At the r2SCAN level, orthorhombic N2SnZn in No. 33 shows a V/N of 13.5 A^3/atom. According to WC, a neutral Au monovacancy (V(Au)) (site 1 of 2) in Au2Ti3Zr3 in No. 25 (supercell size: 32 atoms, reference: pure elements) (remark: doubtful: it includes the strain energy of another functional's geometry) has an E_f of 4.41 eV. According to BEEF-vdW, Co2FeNi2Pt5(110) in No. 123 (7.6 Å thin film) has a magnetization M of 1.00 μ_B/atom. At the PBEsol level, A15 Nb3Ge in Pm-3n shows a V/N of 16.6 A^3/atom. Experiment gives it a volume of 17.25 Å³/atom (diffraction).